DFT results

According to r²SCAN, FeGa3 [P42/mnm] (+0.75% uniaxial strain along [100]) has a volume per atom of 16 Å^3/atom. Measurements on unstrained FeGa3 (P42/mnm) find a volume of 16.12 Å³/atom (diffraction).

At the r²SCAN level, Cu3Ni4 [I4/mmm] shows an a of 2.482 Å, a lattice parameter c of 24.74 Å, a ρ_calc of 9.271 g/cm³, a mean distance to the closest neighbouring atom of 2.448 Å, a distance from copper to the closest atom in its first coordination shell of 2.482 Å and a longest Cu–X distance (X = first-shell neighbor) of 2.537 Å.

According to HSE06+D3, carbon disulfide [Cmce] has a volume per atom of 30 Å^3/atom.

According to r²SCAN, Al4CuRu3 [Pmmm] has a formation enthalpy of -0.7 eV per atom.

According to r²SCAN, HfTi2Si3 [C2] has a volume per atom of 16 Å^3/atom.

According to HSE06, delafossite copper indium oxide [R-3m] (-0.5% axial strain in the [1-100] direction) has a calculated energy gap of 1.7 eV.

At the MGGAC level, CuF6Rb [R-3m] (lattice fixed to that of RbAgF6) (remark: doubtful) shows a me* of 4.89 m_0.

According to PBEsol, IrMn3 [Pm-3n] (remark: not the ground state) has a total magnetic moment per atom of 0.8 μB per atom.

According to HSE06, CrNi4Se8 [F-43m] (remark: not the ground state) has a calculated energy gap of 0.0 eV.

At the vdW-DF3-opt1 level, BiP2SbTe6 [Cm] (biaxially strained by -3% in the (100) plane) shows a volume per atom of 29 Å^3/atom.

At the SevenNet-l3i5 (machine-learned potential) level, Al6CuRh5 [Cmmm] shows a polycrystalline shear modulus in the Voigt-Reuss-Hill approximation of 32.44 GPa, a VRH Young's modulus of 92.03 GPa, a ν_VRH of 0.418, an aggregate compressional wave velocity VP of 5.536 km/s, a shear sound speed (polycrystalline) of 2.072 km/s and a θD from elastic constants of 293.7 K.

At the HSE06 level, CdIn4P4Se [R3m] shows a calculated smallest direct gap of 1.239 eV.

According to optB88-vdW, CuIrNbRu [Pmmm] has a lowest optical phonon frequency at Γ (imaginary shown as negative) of 115.0 1/cm.

At the HSE06 level, HfN2O8Sr [P-3] shows a calculated energy gap of 5.7 eV.

At the v2-sregTM level, Nb2TiMo [P4/mmm] (-0.5% uniaxial strain along [001]) shows a calculated energy gap of 0.0 eV.

According to SevenNet-0 (machine-learned potential), Ge2In2La2O [I4/mmm] (lattice fixed to that of La2Y2Ge2O) has an elastic stiffness constant C44 of 17.63 GPa, a ν_VRH of 0.297, an aggregate compressional wave velocity VP of 3.549 km/s, a shear sound speed (polycrystalline) of 1.906 km/s and a θD from elastic constants of 217.5 K.

At the LDA level, CoAgAl2 [Fm-3m] shows a calculated energy gap of 0.0 eV.

At the HSE06 level, BeGa2Te4 [I-4] shows a me* of 0.48 m_0.

At the PET-OMat-S+D3(BJ) (machine-learned potential) level, Cu2B2SSe3 [P1] shows a formation enthalpy of -0.2 eV per atom.

At the MACE-MPA-0 (machine-learned potential) level, Ca3Sc3Ge2TaO14 [P321] shows a formation enthalpy of -3.0 eV per atom.

At the r²SCAN level, BiHfMg2O6 [R3] (biaxially strained by +1.2% in the (0001) plane) shows an a of 5.428 Å, a lattice parameter c of 14.22 Å, a ρ_calc of 7.306 g/cm³, a mean distance to the closest neighbouring atom of 2.070 Å, a distance from bismuth to the closest atom in its first coordination shell of 2.217 Å and a longest Bi–X distance (X = first-shell neighbor) of 2.319 Å.

At the WC level, BiHoNi [F-43m] shows a total magnetic moment per atom of 1.3 μB per atom.

At the r²SCAN level, Nb4W2Mo3 [P-3m1] (+1% biaxial strain in the (0001) plane, other dimensions held) (remark: doubtful) shows a DOS near EF (about ±0.2 eV) of 0.570 states/eV per atom.

At the HSE06+D3(BJ) level, C4H4TlI3N2 [P-1] (+0.75% uniaxial strain along [010]) shows a calculated energy gap of 2.9 eV.

At the PBEsol level, 1T-PdSe2 [P-3m1] (-2.4% uniaxial strain along [0001]) shows a DOS near EF (about ±0.2 eV) of 0.405 states/eV per atom, an avg. Fermi velocity vF of 5.743 10⁵ m/s, a ΔE vs. the undeformed cell of 2.075 meV/atom and a uniaxial stress (tension positive) of -1.483 GPa.

According to PET-OMAD-S (machine-learned potential), ordered Sr0.5Ca0.5MgZnGe2 [C222] (+2% axial strain in the [001] direction) has a volume per atom of 21 Å^3/atom.

At the LDA level, nickel germanide [P2_13] shows a formation enthalpy of -0.2 eV per atom.

According to HSE06+D3, C14H24Sn2 [C2/m] has a calculated energy gap of 5.7 eV.

According to r²SCAN, Cu2MgSe4Sn [I-4] has a formation enthalpy of -0.6 eV per atom.

According to PBEsol+DMFT, Co4Ru [I4/m] has a largest local d moment surviving at long times in the paramagnet of 0.462 μB, a largest unscreened (instantaneous) d-shell local moment of 1.552 μB and a mass enhancement m*/m of 1.740.

At the r²SCAN level, Pd2AuAl [P4/mmm] shows a DOS near EF (about ±0.2 eV) of 0.305 states/eV per atom, an avg. Fermi velocity vF of 8.441 10⁵ m/s, a polycrystalline shear modulus in the Voigt-Reuss-Hill approximation of 49.31 GPa, a VRH Young's modulus of 134.7 GPa, an elastic stiffness constant C11 of 224.8 GPa and an elastic stiffness constant C12 of 128.8 GPa.

According to BLYP+D3, C3H9ClSi [P2_1/m] has a me* of 0.57 m_0.